Crystal, Space group, System, Theory, Remark, Top optical phonon [cm⁻¹], experiment
triclinic Rb2InBiIBr5, P1, lattice parameters set to K2InBiIBr5 values, r²SCAN, without LO-TO splitting, 149, -
Ba3AlO4F, I4/mcm, -, PBEsol, without LO-TO splitting, 686, -
rhombohedral In3Al2PAs4, R3m, -, PBEsol, without LO-TO splitting, 362, -
tetragonal CdSb2, I4122, "(110) biaxial strain, ε = -1.5%", PBEsol, without LO-TO splitting, 173, -
tetragonal MgNb2Ni3, P4/mmm, -, HISS, without LO-TO splitting, 292, -
tetragonal PdInSn, P42/mmc, -, PBEsol, without LO-TO splitting, 170, -
TiSi3C4, P-4m2, at 8 GPa, PBEsol, without LO-TO splitting, 886, -
CuAu-type copper indium diselenide, -, "(001) biaxial strain, ε = +1.5%", r²SCAN, without LO-TO splitting, 202, unstrained CuInSe2 (I-42d): highest zone-centre phonon 212 cm⁻¹ (unpolarised far-infrared reflectivity)
rhombohedral bismuth, R-3m, "(11-20) biaxial strain, ε = -0.8%", r²SCAN, without LO-TO splitting, 113, "unstrained Bi (A7, R-3m): highest zone-centre phonon 2.9 THz (A1g mode, pump-probe coherent phonon)"
rhombohedral perovskite potassium niobate, -, +4.5% uniaxial strain parallel to [11-20], PBEsol, without LO-TO splitting, 593, unstrained KNbO3 (R3m): highest zone-centre phonon 600 cm⁻¹ (A1(TO) frequency)
hexagonal close-packed iridium, -, "(11-20) biaxial strain, ε = +3.6%", MEAM (force field), without LO-TO splitting, 232, -
HfPdAgAl, F-43m, at 20 GPa, LDA, without LO-TO splitting, 284, -
L12 Cu3Al, Pm-3m, -, PBEsol, without LO-TO splitting, 306, -
cubic Ti3InB, Pm-3m, -, PET-MAD-S 1.6 (machine-learned potential), without LO-TO splitting, 648, -
Cu3Au-type CrPt3, -, -, BEEF-vdW, without LO-TO splitting, 189, -
monoclinic Cs4Ca2Te3S, Cm, [001]–[010] shear strain: +4.5%, PBEsol, without LO-TO splitting, 278, -
rhombohedral CsAg2RhF6, R-3, +0.8% uniaxial strain parallel to [11-20], PBEsol, without LO-TO splitting, 498, -
monoclinic TiTaCu2, P2/m, -, PBEsol, without LO-TO splitting, 232, -
monoclinic In5P3AsSb, Cm, "(001) biaxial strain, ε = +2.25%", r²SCAN, without LO-TO splitting, 314, -
stannite-type copper cadmium tin selenide, -, "+4.5% [001] uniaxial strain, lateral dimensions fixed", r²SCAN, without LO-TO splitting, 214, -
orthorhombic Au3Ag, Pmm2, -, PET-OMat-S (machine-learned potential), without LO-TO splitting, 145, -
hexagonal CaAuGe, P-6m2, -, r²SCAN, without LO-TO splitting, 195, -
rhombohedral CaPbSSe, R3m, -, PET-OMAD-S (machine-learned potential), without LO-TO splitting, 211, -
D03-ordered triiron aluminide, -, "(111) biaxial strain, ε = +2.4%", PBEsol, without LO-TO splitting, 371, -
cubic ScMoV4, F-43m, -, HSE06, without LO-TO splitting, 285, -
Li2AuAs, Cmcm, -, PBEsol, without LO-TO splitting, 394, -
tetragonal magnesium boron nitride, P4/mmm, -, PBEsol, without LO-TO splitting, 1741, -
hexagonal Sb2Te, P-3m1, -, rVV10, without LO-TO splitting, 162, "Sb2Te (P-3m1): highest zone-centre phonon 162 cm⁻¹ (film, Raman at room temperature)"
monoclinic KSbS2, C2/c, -1.5% uniaxial strain parallel to [010], PBEsol, without LO-TO splitting, 320, -
orthorhombic Zn5S2Se3, Imm2, +1.2% uniaxial strain parallel to [010], PBEsol, without LO-TO splitting, 322, -
monoclinic Rb4HClBr2, P2/m, "-3% [001] uniaxial strain, lateral dimensions fixed", HSE06, without LO-TO splitting, 478, -
monoclinic Cd2Ge2AsP3, C2, "+2% [100] uniaxial strain, lateral dimensions fixed", HSE06, without LO-TO splitting, 370, -